Computed values

* monoclinic Ba2I3Br [C2/m]: HSE06 total magnetic moment per atom 0.0 μ_B/atom
* SrPdCl6 [C2/c]: r2SCAN+rVV10 total magnetic moment per atom 0.0 μ_B/atom
* orthorhombic LiAlSiO4 [Pna21]: r2SCAN total magnetic moment per atom 0.0 μ_B/atom
* rhombohedral Na4NbS2F3 [R3m]: HSE06+D3 total magnetic moment per atom 0.0 μ_B/atom
* monoclinic In3S5 (indium sulfide) [C2]: a learned potential, on a structure that the potential relaxed and DFT didn't volume after relaxation with a machine-learning interatomic potential instead of DFT 24.08 Å^3/atom, energy of formation ΔEf from a machine-learned interatomic potential at the geometry optimized with that potential rather than DFT -0.638 eV per atom, ML-potential decomposition energy (negative if stable, structure relaxed by the potential and not by DFT) 66 meV atom⁻¹
* orthorhombic Sr2ThO4 (strontium thorium oxide) [Pbam]: r2SCAN calculated density 6.56 g/cc, energy above the convex hull of competing phases 28 meV atom⁻¹, crystal binding energy relative to isolated atoms 6.46 eV per atom
* FeCl3 [C2/c]: r2SCAN+U+rVV10 volume 24 Å^3/atom [experimental value: FeCl3 (R-3): volume = 23.04 Å³/atom (diffraction)]
* monoclinic KAgF5 (potassium silver fluoride) [P21]: r2SCAN volume 15 Å^3/atom
* tetragonal Ca5Ni2B4N6 [P4mm], non-spin-polarized: PBE volume 14 Å^3/atom
* monoclinic ZnMoCl4 (zinc molybdenum chloride) [C2/m]: r2SCAN+U+rVV10 volume 26 Å^3/atom
* InAlN2 [I-42d]: r2SCAN+rVV10 calculated density 5.58 g/cc, energy above the convex hull of competing phases 31 meV atom⁻¹, crystal binding energy relative to isolated atoms 4.88 eV per atom
* rhombohedral Ba2P2S6 [R-3m]: r2SCAN r2SCAN high-frequency relative permittivity 4.96
* orthorhombic TlCdBr3 (thallium cadmium bromide) [Cmcm]: r2SCAN r2SCAN high-frequency relative permittivity 4.61
* trigonal Pb2ThSi2O8 [P3]: r2SCAN total magnetic moment per atom 0.0 μ_B/atom
* monoclinic Mn2HF3 [P21]: r2SCAN+U formation energy per atom -2.2 eV per atom
* monoclinic Ge2SeS [P21/m]: r2SCAN total magnetic moment per atom 0.0 μ_B/atom
* orthorhombic BeMnCl4 (beryllium manganese chloride) [Cmcm]: r2SCAN+U site magnetic moment (max.) 4.47 μ_B, μ_0M_s 0.00 T, E(lowest non-FM order) − E(FM) -2 meV per magnetic atom
* hexagonal Co2BiTe (cobalt bismuth telluride) [P-6m2]: r2SCAN calculated density 9.74 g/cc, crystal binding energy relative to isolated atoms 3.40 eV per atom, DOS(EF) 0.499 per eV per atom
* hexagonal VHTe2 [P63/mmc]: r2SCAN+rVV10 total magnetic moment per atom 0.0 μ_B/atom
* CrV2I6 [C2/m]: r2SCAN+U+rVV10 computed minimum vertical gap of the isolated monolayer minus its band gap 0.05 eV, ionisation energy of a free-standing layer 5.26 eV, work function difference ΔΦ between the two faces of a free-standing layer 0.00 eV, computed band gap increase from bulk to freestanding monolayer 0.36 eV, 2D magnetization M2D of a freestanding layer 22.8 μB per nm²
* orthorhombic MoO(OH) [Pmn21]: HSE06 computed smallest valence-to-conduction band separation at the same k-point 2.38 eV
* orthorhombic AlO(OH) [Pmn21]: r2SCAN+D4 calculated density 3.56 g/cc, energy above the convex hull of competing phases 24 meV atom⁻¹ [experimental value: density = 3.533 g/cm³ (δ)]
* orthorhombic FeV2O4: r2SCAN+U site magnetic moment (max.) 3.32 μ_B, μ_0M_s 0.00 T [experimental value: FeV2O4 (spinel, Fd-3m): saturation moment per atom = 0.279 μB]
* monoclinic NbTe3 (niobium telluride) [P21/m]: rev-vdW-DF2 calculated density 7.25 g/cc, energy above the convex hull of competing phases 58 meV atom⁻¹, DOS(EF) 0.41 per eV per atom
* Cs2KOsO6 [Cmcm]: r2SCAN (remark: the magnetic order is undecided) site magnetic moment (max.) 0.80 μ_B, μ_0M_s 0.06 T, E(lowest non-FM order) − E(FM) 0.0 meV per magnetic atom
* EuNi5InAs2 [P4/mmm]: PBE formation energy per atom -0.5 eV per atom
* rhombohedral Ba2BiFeO6 (barium bismuth iron oxide) [R-3m]: r2SCAN+U volume 15 Å^3/atom
* W2Br3Cl3 [P-62m]: HSE06+D3 site magnetic moment (max.) 1.41 μ_B, μ_0M_s 0.00 T, E(lowest non-FM order) − E(FM) -84 meV per magnetic atom
* Zr6CoSb2 [P-62m]: r2SCAN negative of the reaction energy for H2 uptake 1.58 eV per molecule, H2 uptake by weight in the first reaction step 0.71 %
* NaV2HSe2 [C2/m]: r2SCAN+rVV10 total magnetic moment per atom 0.0 μ_B/atom
* zinc-blende GaSb [F-43m]: HSE06 computed smallest valence-to-conduction band separation at the same k-point 0.77 eV [experimental value: band gap = 0.67 eV (zincblende, 300 K)]
* hexagonal K3Bi [P63/mmc]: r2SCAN total magnetic moment per atom 0.0 μ_B/atom